Calculated properties

## LaNiF6 in R-3
HSEsol results
volume per atom: 11.4 A^3/atom

## Sm2Zr2O7 in Fd-3m
r²SCAN results
volume per atom: 13.6 A^3/atom

## CsCuP2S6 in I4/mcm
r²SCAN results
volume per atom: 28.8 A^3/atom

## Lu4Te5 in P-1
r²SCAN results
volume per atom: 30.0 A^3/atom

## Sc10Zr5Ru10Ag9Si in I4
GGA-PBEsol results
volume per atom: 17.0 A^3/atom

## TaW8 in R-3
r²SCAN results
volume per atom: 16.1 A^3/atom

## GaNbO4 in C2/m
HSE results
volume per atom: 12.4 A^3/atom
experimental value: GaNbO4 (C2): volume = 12.59 Å³/atom (diffraction)

## Bi-I
r2SCAN+rVV10 results
volume per atom: 35.5 A^3/atom
experimental value: volume = 35.39 Å³/atom (diffraction)

## Cu11ZnGa4 in Cm
r²SCAN results
volume per atom: 12.3 A^3/atom

## Fe4ZnC2 in Pnma
r²SCAN results
volume per atom: 10.0 A^3/atom

## SnV16S24 in P-31m
r²SCAN results
volume per atom: 16.8 A^3/atom

## CuInSi4P4 in P1
r²SCAN results
volume per atom: 19.6 A^3/atom